Simulation summary

Crystal  Symmetry  Case  experimental value  Method  Remark  Result
Mg$_{2}$CdS$_{2}$Se  Cmc2$_{1}$, No. 36  -  -  MS-PBEl  -  calculated lowest direct bandgap 2.898 eV
Al6P2AsSb3  P3m1  -  -  DFT-HSE06  -  calculated lowest direct bandgap 1.095 eV; directionally averaged hole effective mass (harmonic mean) 0.292 mₑ
NaPtPS$_{4}$  I4/mcm, No. 140  at 0.5 GPa  -  DFT-HSE06  -  calculated lowest direct bandgap 2.859 eV
LuHOSe  P21/m  -  -  CAM-B3LYP  -  calculated lowest direct bandgap 6.619 eV
BaPb$_{3}$S$_{4}$  Cmmm, No. 65  -0.8% [010] uniaxial strain  -  EV93  -  calculated lowest direct bandgap 1.344 eV
Sb$_{2}$S$_{2}$Se  R3m, No. 160  -  Sb2S2Se (alloy, Pnma): band gap 1.42 eV (film, optical transmission)  HSE06+D3(BJ)  -  calculated lowest direct bandgap 0.485 eV; directionally averaged hole effective mass (harmonic mean) 0.315 mₑ
half-Heusler TiCoSb  F-43m, No. 216  under uniaxial strain of -3% in the [110] direction, other dimensions fixed  -  sX-LDA  -  calculated lowest direct bandgap 1.877 eV
ordered Hg$_{0.25}$Zn$_{0.75}$S$_{0.75}$Te$_{0.25}$  R3m, No. 160  -1.6% [1-100] uniaxial strain  -  r2SCANh+SOC  doubtful  calculated lowest direct bandgap 0.387 eV